Calculated properties

crystal; symmetry; method; remark; result; experiment
hexagonal FeAs; No. 194; PBEsol; -; "mass density 8.048 g/cm^3; nearest-neighbor distance averaged over all atoms 2.399 Å; cell length a 3.586 Å; c 4.846 Å; average Fe-site bond length (8 nearest neighbors) 2.405 Å"; FeAs (phase not stated): density = 7.85 g/cm³ (298 K, orthorhombic crystals)
cubic KLaZrRuO6; No. 216; PBEsol; -; "mass density 6.048 g/cm^3; nearest-neighbor distance averaged over all atoms 2.136 Å; cell length a 8.000 Å; average Zr-site bond length (6 nearest neighbors) 2.049 Å"; -
cubic WFe2Al; No. 225; PBE; not the ground state; "mass density 10.62 g/cm^3; nearest-neighbor distance averaged over all atoms 2.540 Å; cell length a 5.865 Å; average W-site bond length (8 nearest neighbors) 2.540 Å"; -
Zn4SSeTe2; P4/mmm; PBE; -; "mass density 6.126 g/cm^3; nearest-neighbor distance averaged over all atoms 2.678 Å; cell length a 3.898 Å; c 11.20 Å; average Zn-site bond length (6 nearest neighbors) 2.774 Å"; -
hexagonal MgMn6Ga6; No. 191; PBEsol; doubtful; "mass density 7.213 g/cm^3; nearest-neighbor distance averaged over all atoms 2.526 Å; cell length a 4.973 Å; c 8.302 Å; average Mn-site bond length (10 nearest neighbors) 2.517 Å"; -
tetragonal LaPd2Si2; No. 139; PBE; -; "mass density 7.332 g/cm^3; nearest-neighbor distance averaged over all atoms 2.622 Å; cell length a 4.304 Å; c 9.974 Å; average Pd-site bond length (4 nearest neighbors) 2.508 Å"; a = 4.284, c = 9.862 Å (ThCr2Si2-type tetragonal, powder X-ray diffraction)
tetragonal Sr2ZrHfO6; No. 99; PBEsol; -; "mass density 6.406 g/cm^3; nearest-neighbor distance averaged over all atoms 2.165 Å; cell length a 4.107 Å; c 8.314 Å; minimum Zr–neighbor distance d_min 2.020 Å"; -
hexagonal AgGaSSe; No. 187; PBE+D3(BJ); -; "mass density 5.127 g/cm^3; nearest-neighbor distance averaged over all atoms 2.438 Å; cell length a 3.683 Å; c 15.92 Å; average Ag-site bond length (4 nearest neighbors) 2.576 Å"; -